## Mg5Sc3 (space group I4/mmm)
HSE06 hybrid DFT results
DOS within ~0.2 eV of E_F: 0.654 states/eV per atom

## Y3CuAl5 (space group P-62m)
SCAN+rVV10 results
DOS within ~0.2 eV of E_F: 0.387 states/eV per atom

## rock-salt TiC (space group Fm-3m), +2% uniaxial deformation along [111]
DFT-LDA results
DOS within ~0.2 eV of E_F: 0.157 states/eV per atom
mean carrier speed at the Fermi energy: 5.312 10⁵ m/s
E_strained − E_unstrained: 5.316 meV atom⁻¹
applied uniaxial stress (σ > 0 for tension): 9.007 GPa

## CuSbSe (space group Pmn2_1)
WC results
DOS within ~0.2 eV of E_F: 0.344 states/eV per atom

## VB2 (space group R-3m)
vdW-DF3-opt1 results
DOS within ~0.2 eV of E_F: 0.197 states/eV per atom

## PtSiP2 (space group P-4m2)
r2SCAN meta-GGA results
DOS within ~0.2 eV of E_F: 0.266 states/eV per atom
mean carrier speed at the Fermi energy: 6.294 10⁵ m/s
free-carrier plasma energy averaged over all directions: 4.108 eV
in-plane Drude plasma frequency: 4.436 eV
free-carrier plasma energy in the c direction: 3.356 eV
(ρλ)_avg over directions: 20.14 10⁻¹⁶ Ω m²

## rock-salt InAs (space group Fm-3m), keeping the InP lattice
GAM results
DOS within ~0.2 eV of E_F: 0.548 states/eV per atom
mean carrier speed at the Fermi energy: 7.905 10⁵ m/s
free-carrier plasma energy averaged over all directions: 6.973 eV
(ρλ)_avg over directions: 9.328 10⁻¹⁶ Ω m²

## AgCu6Si (space group P-6m2)
r²SCAN+rVV10 results
DOS within ~0.2 eV of E_F: 0.275 states/eV per atom

## InBPSb (space group Pmm2)
GGA-PBEsol results
DOS within ~0.2 eV of E_F: 0.243 states/eV per atom

## MnCo2Ge (space group Fm-3m), (001) in-plane biaxial strain of -4.5%, no out-of-plane cell relaxation
HSE06 hybrid DFT results
DOS within ~0.2 eV of E_F: 0.234 states/eV per atom
spin polarization P close to the Fermi level: 42.58 %
max. atomic spin moment m_s: 3.456 μB
E_strained − E_unstrained: 58.81 meV atom⁻¹
mean biaxial stress (tension positive): -21.25 GPa
expt.: unstrained MnCo2Ge (Fm-3m): ordered moment 3.25 μB (for Mn, XMCD)

## CsF2 (space group I4/mmm), +3.6% shear, axes [110] and [001]
r2SCAN meta-GGA results
DOS within ~0.2 eV of E_F: 0.597 states/eV per atom
mean carrier speed at the Fermi energy: 3.909 10⁵ m/s
E_strained − E_unstrained: 0.797 meV atom⁻¹
τ: 0.330 GPa

## gamma TiAl, +1.2% shear, axes [001] and [110]
SCAN results
DOS within ~0.2 eV of E_F: 0.778 states/eV per atom
mean carrier speed at the Fermi energy: 4.096 10⁵ m/s
E_strained − E_unstrained: 0.901 meV atom⁻¹
τ: 1.607 GPa

## CdHfAs2 (space group R-3m), on the lattice of MgHfAs2
r2SCAN meta-GGA results
DOS within ~0.2 eV of E_F: 0.194 states/eV per atom
mean carrier speed at the Fermi energy: 5.221 10⁵ m/s

## HfW2C3 (space group P-3m1)
HSE06 hybrid DFT results
DOS within ~0.2 eV of E_F: 0.395 states/eV per atom

## La3SnC (space group I4mm)
r2SCAN meta-GGA results
remark: doubtful: it relaxed to a cell whose proportions differ from the given one's by over 8%
DOS within ~0.2 eV of E_F: 0.664 states/eV per atom

## Ti6Ga2C (space group P-62m)
GGA-PBEsol results
DOS within ~0.2 eV of E_F: 0.747 states/eV per atom
modulus of rigidity (Hill average): 99.19 GPa
E_Hill: 244.1 GPa
c11: 270.3 GPa
c12: 75.29 GPa
c13: 103.5 GPa

## Mo2O3 (space group R-3c)
r²SCAN+SOC results
DOS within ~0.2 eV of E_F: 0.140 states/eV per atom

## 1T-TiS2 (space group P-3m1), +2% uniaxial deformation along [11-20]
DFT-LDA results
DOS within ~0.2 eV of E_F: 0.228 states/eV per atom
mean carrier speed at the Fermi energy: 3.629 10⁵ m/s
E_strained − E_unstrained: 2.978 meV atom⁻¹
applied uniaxial stress (σ > 0 for tension): 2.800 GPa

## Hf2SnS4TeSe (space group Cm), +1.12% shear, axes [100] and [010]
rev-vdW-DF2 results
DOS within ~0.2 eV of E_F: 0.237 states/eV per atom
E_strained − E_unstrained: 0.101 meV atom⁻¹
τ: 0.120 GPa

## MgGe2 (space group R-3m), keeping the MgSi2 lattice
vdW-DF2 results
DOS within ~0.2 eV of E_F: 0.345 states/eV per atom
mean carrier speed at the Fermi energy: 7.054 10⁵ m/s

## Hf3CO2 (space group Immm), under biaxial strain of +2% in the (001) plane
HISS+SOC results
DOS within ~0.2 eV of E_F: 0.235 states/eV per atom
E_strained − E_unstrained: 12.45 meV atom⁻¹
mean biaxial stress (tension positive): 7.788 GPa

## Si4CGe3 (space group Amm2)
v2-sregTM results
DOS within ~0.2 eV of E_F: 0.065 states/eV per atom

## TaAuPtNi (space group I-4m2)
HSE06 hybrid DFT results
DOS within ~0.2 eV of E_F: 0.525 states/eV per atom
mean carrier speed at the Fermi energy: 3.041 10⁵ m/s

## D022 VPt3 (space group I4/mmm), -0.75% uniaxial strain along [110]
r²SCAN+D3(BJ) results
DOS within ~0.2 eV of E_F: 0.738 states/eV per atom
mean carrier speed at the Fermi energy: 4.108 10⁵ m/s
spin polarization P close to the Fermi level: 39.93 %
max. atomic spin moment m_s: 1.254 μB
E_strained − E_unstrained: 0.983 meV atom⁻¹
applied uniaxial stress (σ > 0 for tension): -3.057 GPa
expt.: unstrained VPt3 (phase not stated): ordered moment 1 μB (for V, 1.7 K, atomically ordered)

## IrGa2 (space group Immm), keeping the IrAl2 lattice
GGA-PBEsol results
DOS within ~0.2 eV of E_F: 0.215 states/eV per atom
mean carrier speed at the Fermi energy: 7.275 10⁵ m/s
free-carrier plasma energy averaged over all directions: 4.956 eV
(ρλ)_avg over directions: 16.58 10⁻¹⁶ Ω m²

## TiMoGe2 (space group Imm2)
r²SCAN+D3(BJ)-ATM results
DOS within ~0.2 eV of E_F: 0.637 states/eV per atom
mean carrier speed at the Fermi energy: 4.084 10⁵ m/s

## SrMn2P2 (space group P-3m1)
DFT-LDA results
DOS within ~0.2 eV of E_F: 0.844 states/eV per atom
spin polarization P close to the Fermi level: -16.07 %
max. atomic spin moment m_s: 1.288 μB

## MgHfZnGa (space group Pmmm), +2.25% biaxial strain in the (010) plane
r2SCAN meta-GGA results
DOS within ~0.2 eV of E_F: 0.314 states/eV per atom
mean carrier speed at the Fermi energy: 6.549 10⁵ m/s
E_strained − E_unstrained: 9.482 meV atom⁻¹
mean biaxial stress (tension positive): 3.756 GPa

## Ga4PBi2Sb (space group R3m)
DFT-LDA results
DOS within ~0.2 eV of E_F: 0.085 states/eV per atom

## ZrTiPt (space group I4mm)
TASK results
DOS within ~0.2 eV of E_F: 0.496 states/eV per atom
mean carrier speed at the Fermi energy: 5.488 10⁵ m/s

## Y2LaSi6 (space group P6/mmm)
GGA-PBEsol results
remark: doubtful
DOS within ~0.2 eV of E_F: 0.537 states/eV per atom

## CaScSe2 (space group R-3m), keeping the CaYSe2 lattice
DFT-LDA results
DOS within ~0.2 eV of E_F: 0.582 states/eV per atom
mean carrier speed at the Fermi energy: 3.941 10⁵ m/s